Simulation summary

CuFeVO5 (C2/c) by r2SCAN+U -> maximum altermagnetic splitting ΔE_max 0.38 eV, average altermagnetic spin splitting 0.072 eV, energy of the lowest non-altermagnetic order relative to the lowest altermagnetic order 15.2 meV per magnetic atom
ScCo5 (No. 191) by PBE -> atomic volume 13 A^3/atom
YRh2 (No. 227) by r2SCAN -> atomic volume 18 A^3/atom [experimental value: volume = 17.49 Å³/atom (diffraction)]
Mn4FeSb5 (No. 63) by PBE -> D_calc 7.57 g/cc, formation energy with respect to competing phases 28 meV/atom, atomisation energy per atom 3.38 eV per atom, density of states at the Fermi energy 0.63 per eV per atom
Fr9Mn2O2F9 (No. 44) by r2SCAN+U -> maximum local magnetic moment 4.01 μB, saturation magnetization 0.00 T, ferromagnetic stabilization energy relative to the lowest competing magnetic order -50 meV per magnetic atom
HfNi3B2 (P6/mmm) by r2SCAN -> formation energy -0.5 eV per atom
InSbO4 (No. 13) by PBE -> D_calc 6.62 g/cc, atomisation energy per atom 4.36 eV per atom [experimental value: InSbO4 (monoclinic): density = 6.89 g/cm³]
MgCd2S3 (No. 164) by r2SCAN+rVV10 -> K0 84 GPa
CsRbTe2 (P-6m2) by HSE06 -> calculated smallest direct gap 1.73 eV
Ba9Pd (P21/m) by r2SCAN -> maximum local magnetic moment 0.15 μB, saturation magnetization 0.00 T, spin polarization ratio at the Fermi energy (absolute value) 1 %, ferromagnetic stabilization energy relative to the lowest competing magnetic order 130 meV per magnetic atom
TlReO4 (No. 63) by HSE06 -> calculated Eg 4.5 eV
RbCuCrF6 (No. 5) by r2SCAN+U -> formation energy -2.7 eV per atom